PET-OMat-S (machine-learned potential) run on ordered Ti2.5Hf0.5Sb [P-4m2] finished: GH = 26.51 GPa, VRH-averaged elastic modulus E = 73.43 GPa, elastic constant C11 = 185.8 GPa, elastic constant C12 = 69.00 GPa, elastic constant C13 = 68.36 GPa, elastic constant C33 = 173.3 GPa
AM05 run on beta-HgS [F-43m] finished: average volume per atom = 26.0 Å³ per atom [experimental value: volume = 25.05 Å³/atom (diffraction)]
MS-PBEl run on NSbV2 [P63/mmc] finished: average volume per atom = 13.5 Å³ per atom
HSE06 run on BaCuIn3 [I-4m2] finished: density of states within about 0.2 eV of the Fermi energy = 0.367 states/eV per atom
PBEsol run on Ba2CuPt [R3m] finished: electrical resistivity at 300 K = 41.7 micro-ohm cm
PET-OMat-S+D3(BJ) (machine-learned potential) run on ordered Na0.5K0.5In0.5Ga0.5F3 [F-43m], under +1.5% shear between [001] and [110] finished: strain energy Es = 0.159 meV per atom, stress in shear = 0.246 GPa
HSEsol run on Ga2La3 [I4/mmm], (001) in-plane biaxial strain of +1.5% finished: density of states within about 0.2 eV of the Fermi energy = 0.989 states/eV per atom, strain energy Es = 1.084 meV per atom, mean in-plane stress (negative in compression) = 0.586 GPa
HSE06 run on Co4NbNi [F-43m] (remark: doubtful) finished: average volume per atom = 12.3 Å³ per atom
LDA run on MoN4Ti3 [Pmmm] finished: calculated Eg = 0.00 eV
G0W0+BSE run on ZnSiN2 [I-42d] finished: index of refraction n at a wavelength of 589 nm accounting for electron-hole attraction = 2.289 [experimental value: ZnSiN2 (Pna21): refractive index = 2.18 (film, at 676.4 nm, in the basal plane, TM guided mode, assumed to be n_y)]
HSE06 run on ordered GeSSe0.5Te0.5 [P3m1] finished: density of states within about 0.2 eV of the Fermi energy = 0.365 states/eV per atom
PBEsol run on BaCaAu2Ag2 [P-3m1] (remark: doubtful) finished: Drude plasma frequency for light polarized along c = 3.062 eV, ρλ along the c-axis = 37.73 10⁻¹⁶ Ω m²
r²SCAN+D3(BJ) run on indium disilicate [C2/m], under uniaxial strain of +2% in the [001] direction, other dimensions fixed finished: strain energy Es = 3.598 meV per atom, uniaxial stress σ (positive in tension) = 4.808 GPa
r²SCAN+rVV10 run on PtSSe [Pmn21] finished: density = 8.211 g cm⁻³, average distance from each atom to its closest neighbor = 2.427 Å, a = 3.620 Å, unit-cell parameter b = 6.270 Å, cell parameter along the c axis = 10.91 Å, average Pt-site bond length (6 nearest neighbors) = 2.450 Å
PET-OMat-S (machine-learned potential) run on ordered Ge1.5Si1.5C [Cm] (remark: without LO-TO splitting) finished: highest Γ-point phonon frequency = 727 cm^-1
HSE06 run on PbS4Sn2Zn [Cm] finished: E_f = -0.55 eV per atom